Simulation summary

TiAg2 (space group I4/mmm) was studied in AM05, where its magnetic moment per atom equals 0.15 μB per atom.
Within HSE06, TiIrAl₅ (space group P4/mmm) (remark: doubtful: the k-mesh, or the interpolation on it, may be too coarse) is found to have an electronic DOS in a window of about ±0.2 eV centered on the Fermi energy of 0.302 states/eV per atom.
O1-NiO₂ (space group P-3m1) was studied in PBEsol+U+SOC, where its calculated bandgap energy equals 0.81 eV.
As measured, unstrained Se (P3121) has a thermal conductivity of 4.52 W/(m K) (along c, 300 K, compiled reference value). Within r2SCAN+D3(BJ), gray Se (under biaxial strain of +4.5% in the (0001) plane) is found to have a minimum optical phonon frequency ω_min at the Γ point (imaginary modes negative) of 93.40 cm^-1 and a lattice thermal conductivity in the c direction at room temperature of 3.129 W/m-K.
Within PBEsol, Pb₃CdTe₄ (space group P4/mmm) (remark: without LO-TO splitting) is found to have a highest-frequency Γ mode without LO–TO splitting of 119 cm^-1.
NaCaP (space group F-43m) was studied in r2SCAN (remark: doubtful), where its hole eff. mass (directional harmonic avg.) equals 3.313 m_e.
ZrV₃C₄ (space group Pmm2) was studied in vdW-DF-C09, where its calculated bandgap energy equals 0.00 eV.
Within PBEsol, Ta₅Ru (space group Cmmm) is found to have a volume of 16.8 A^3/atom.
Y4Te3SeF4 (space group Cm) was studied in r2SCAN (remark: doubtful), where its static dielectric constant equals 20.3.
Within PET-MAD-S 1.6 (machine-learned potential), Sc₂TaRu₃Si₃ (space group Amm2) is found to have a ΔH_f of -0.91 eV per atom.
Within r2SCAN, SrCo₂O₃ (space group Cmmm) (remark: doubtful) is found to have a maximum atom-resolved spin moment of 1.239 μB.
KLaS2 (space group R-3m) was studied in SOGGA, where its minimum optical phonon frequency ω_min at the Γ point (imaginary modes negative) equals 96.74 cm^-1.
Within r2SCAN, GdTi₂Mn₃ (space group P4/mmm) (remark: not the ground state; doubtful; without LO-TO splitting) is found to have a highest-frequency Γ mode without LO–TO splitting of 223 cm^-1.
Within r2SCAN, La2LuNi2 (space group Cmmm) (remark: without LO-TO splitting) is found to have a highest-frequency Γ mode without LO–TO splitting of 154 cm^-1.
Experiment gives BP (F-43m) a volume of 11.68 Å³/atom (diffraction). Within CHGNet 0.3.0 (machine-learned potential), cubic BP is found to have a volume of 11.7 A^3/atom.
Within r2SCAN, InAl₂BN₄ (space group P-42m) (at 10 GPa) is found to have a minimum optical phonon frequency ω_min at the Γ point (imaginary modes negative) of 217.0 cm^-1, a lattice thermal conductivity at room temperature, averaged over x, y and z of 62.56 W/m-K, a lattice thermal conductivity perpendicular to the c axis at room temperature of 65.89 W/m-K, a lattice thermal conductivity in the c direction at room temperature of 55.91 W/m-K and an average lattice thermal conductivity of the isotopically pure crystal at room temperature of 63.23 W/m-K.
Within WC, Mg₂ScAu (space group F-43m) is found to have an electronic DOS in a window of about ±0.2 eV centered on the Fermi energy of 0.505 states/eV per atom and an average Fermi velocity of 3.866 10⁵ m/s.
B1 CdS (under biaxial strain of -1% in the (001) plane) was studied in r2SCAN, where its E(ε) − E(0) equals 2.319 meV atom⁻¹ and its average in-plane stress (σ_xx + σ_yy)/2 (tensile > 0) equals -1.609 GPa.
Within r2SCANh, NiGa2S4 (space group C2/m) is found to have a magnetic moment per atom of 0.00 μB per atom.
PdAu2Sn4 (space group R-3m) (+3% uniaxial strain along [0001]) was studied in HISS+SOC, where its electronic DOS in a window of about ±0.2 eV centered on the Fermi energy equals 0.351 states/eV per atom, its E(ε) − E(0) equals 5.566 meV atom⁻¹ and its σ (uniaxial, tension positive) equals 2.570 GPa.
Within r2SCAN, RbNaCdTe₂ (space group I-4m2) is found to have a lattice thermal conductivity at room temperature, averaged over x, y and z of 0.670 W/m-K, a lattice thermal conductivity perpendicular to the c axis at room temperature of 0.808 W/m-K, a lattice thermal conductivity in the c direction at room temperature of 0.394 W/m-K and an average lattice thermal conductivity of the isotopically pure crystal at room temperature of 0.673 W/m-K.
TaNbCN (space group Pmm2) was studied in PBEsol, where its volume equals 10.9 A^3/atom.
HgZn₂S₃ (space group C2) was studied in r2SCANh, where its calculated bandgap energy equals 2.29 eV.
Within LDA, Au₂InZn₃ (space group P-4m2) is found to have a volume of 18.7 A^3/atom.